| Compound | Space group | experiment | Method | Result |
|---|---|---|---|---|
| Hg2Ge | No. 225 | - | PBE | C44 2.54 GPa; Poisson's ratio (Voigt–Reuss–Hill average) 0.455 |
| BeLiPS4 | No. 82 | - | PET-OMat-S (machine-learned potential) | C44 29.32 GPa; Poisson's ratio (Voigt–Reuss–Hill average) 0.261; longitudinal acoustic velocity (polycrystalline average) 5.475 km s⁻¹; transverse elastic wave velocity in the polycrystal 3.113 km s⁻¹; Debye temperature from elastic constants 382.8 K |
| InN | - | nanoindentation hardness = 8.8 GPa (295 K, nanoindentation on the basal faces), Debye temperature = 660 K (calorimetric, fit over narrow temperature range, heat capacity Debye fit); InN (P63mc): C44 = 55 GPa (film, grazing-incidence inelastic x-ray scattering) | PBEsol | C44 48.27 GPa; Poisson's ratio (Voigt–Reuss–Hill average) 0.324; Vickers hardness (empirical model) 8.201 GPa; longitudinal acoustic velocity (polycrystalline average) 5.478 km s⁻¹; transverse elastic wave velocity in the polycrystal 2.796 km s⁻¹; Debye temperature from elastic constants 374.9 K |
| SrZnSbF | P4/nmm | - | PET-OMAD-S (machine-learned potential) | C44 18.92 GPa; Poisson's ratio (Voigt–Reuss–Hill average) 0.328 |
| NaN3 | R-3m | - | PET-OMat-S (machine-learned potential) | C44 3.12 GPa; Poisson's ratio (Voigt–Reuss–Hill average) 0.349 |
| SnPdMgLi | No. 216 | - | PBEsol | C44 69.79 GPa; Poisson's ratio (Voigt–Reuss–Hill average) 0.286; longitudinal acoustic velocity (polycrystalline average) 4.655 km s⁻¹; transverse elastic wave velocity in the polycrystal 2.548 km s⁻¹; Debye temperature from elastic constants 331.6 K |
| Mo3Ni | Pm-3m | - | PBE | C44 133.9 GPa; Poisson's ratio (Voigt–Reuss–Hill average) 0.354; longitudinal acoustic velocity (polycrystalline average) 5.910 km s⁻¹; transverse elastic wave velocity in the polycrystal 2.812 km s⁻¹; Debye temperature from elastic constants 386.2 K |
| Al3RuPtRh | No. 99 | - | PET-OMat-S (machine-learned potential) | C44 96.99 GPa; Poisson's ratio (Voigt–Reuss–Hill average) 0.291; longitudinal acoustic velocity (polycrystalline average) 5.720 km s⁻¹; transverse elastic wave velocity in the polycrystal 3.106 km s⁻¹; Debye temperature from elastic constants 429.5 K |
| Li2PtIn | F-43m | - | PBEsol | C44 48.62 GPa; Poisson's ratio (Voigt–Reuss–Hill average) 0.364 |
| hcp Ti | - | C44 = 46.7 GPa (single crystal, 300 K), Poisson's ratio = 0.34 (>99% purity), longitudinal speed of sound = 6.1 km/s (isotropic), transverse speed of sound = 3.12 km/s, Debye temperature = 415 K (α, A3) | EAM (force field) | C44 36.61 GPa; Poisson's ratio (Voigt–Reuss–Hill average) 0.340; longitudinal acoustic velocity (polycrystalline average) 5.923 km s⁻¹; transverse elastic wave velocity in the polycrystal 2.916 km s⁻¹; Debye temperature from elastic constants 372.8 K |
| Al5MoTi2 | No. 123 | - | PET-OMAD-S (machine-learned potential) | C44 91.10 GPa; Poisson's ratio (Voigt–Reuss–Hill average) 0.267 |
| HfWN2 | No. 187 | - | PET-OMAD-S (machine-learned potential) | C44 160.3 GPa; Poisson's ratio (Voigt–Reuss–Hill average) 0.235; longitudinal acoustic velocity (polycrystalline average) 5.998 km s⁻¹; transverse elastic wave velocity in the polycrystal 3.529 km s⁻¹; Debye temperature from elastic constants 527.3 K |
| GaBP2 | No. 115 | - | PET-OMat-S (machine-learned potential) | C44 92.28 GPa; Poisson's ratio (Voigt–Reuss–Hill average) 0.221; Vickers hardness (empirical model) 11.43 GPa; longitudinal acoustic velocity (polycrystalline average) 7.537 km s⁻¹; transverse elastic wave velocity in the polycrystal 4.513 km s⁻¹; Debye temperature from elastic constants 591.0 K |
| AlBaSiH | No. 156 | - | PBEsol | C44 44.49 GPa; Γ-point frequency of the computational cell's topmost phonon branch 1235 cm^-1; Poisson's ratio (Voigt–Reuss–Hill average) 0.194; longitudinal acoustic velocity (polycrystalline average) 5.245 km s⁻¹; transverse elastic wave velocity in the polycrystal 3.233 km s⁻¹; Debye temperature from elastic constants 388.9 K |
| Al2SbP | No. 156 | - | PET-OMAD-S (machine-learned potential) | C44 27.01 GPa; Poisson's ratio (Voigt–Reuss–Hill average) 0.291; Vickers hardness (empirical model) 4.592 GPa; longitudinal acoustic velocity (polycrystalline average) 5.425 km s⁻¹; transverse elastic wave velocity in the polycrystal 2.944 km s⁻¹; Debye temperature from elastic constants 336.9 K |
| L12 ScAl3 | Pm-3m | Poisson's ratio = 0.201 | PBE | C44 69.40 GPa; Poisson's ratio (Voigt–Reuss–Hill average) 0.189; longitudinal acoustic velocity (polycrystalline average) 7.665 km s⁻¹; transverse elastic wave velocity in the polycrystal 4.745 km s⁻¹; Debye temperature from elastic constants 602.3 K |